DFT results

Bi1 Cu2 O6 Ru1 (C2/c) by HSE06 → calculated energy gap 1.73 eV
Cu4 Sr3 Zn7 (C2/m) by r2SCAN → heat of formation -0.16 eV atom⁻¹
pyrochlore Sm2Sn2O7 by r2SCAN (remark: 4f levels left out) → pressure derivative of the band gap 42.7 meV/GPa, calculated band-gap deformation potential dE_g/d ln V -7.89 eV, calculated slope of the minimum direct gap vs. ln(V/V0) -7.89 eV, bulk modulus of elasticity 185 GPa [experimental value: bulk modulus 193.8 GPa (powder, ultrasonic resonance)]
CrNbO4 (P2/c) by r2SCAN+U → electron m* at 15° relative to the c axis 1.1 m_0, electron effective mass me* along the b direction 1.8 m_0, mn* at 15° to the bc-plane normal 2.9 m_0